Crystal; Space group; System; Method; Mean atomic volume [Å³/atom]; experiment
SbNS2F6; C2/m; at 1 GPa; rev-vdW-DF2; 15.9; -
WNb2HfC3; R3m; at 3 GPa; SOGGA11; 12.5; -
GaAl2P2As; I4mm; (110) plane strained biaxially by +1%; DFT-r2SCAN; 17.2; -
C5H13N3O3; P-1; (001) plane strained biaxially by +1%; r2SCAN+rVV10; 8.7; unstrained C5H13N3O3 (P-1): volume = 9.02 Å³/atom (120 K, diffraction)
Mo4W3; Fmm2; -; DFT-r2SCAN; 15.8; -
CrCu2Se4; Aem2; -; rev-vdW-DF2; 21.2; -
Pd2La3Ge4; C2/m; +0.5% axial strain in the [010] direction; MACE-MPA-0 (machine-learned potential); 23.8; -
Zn2Hg2SSe2Te; Amm2; -; Stillinger-Weber (force field); 25.9; -
BiAsSe3; P21/m; -; DFT-r2SCAN; 27.8; -
Zn6La2Ca; P6/mmm; -0.75% axial strain in the [0001] direction; DFT-r2SCAN; 22.4; -
GaBN2; Aem2; at 4 GPa; r2SCAN+rVV10; 9.9; -
NaZn2AlSe4; I-42m; -; PET-OMat-S (machine-learned potential); 25.4; -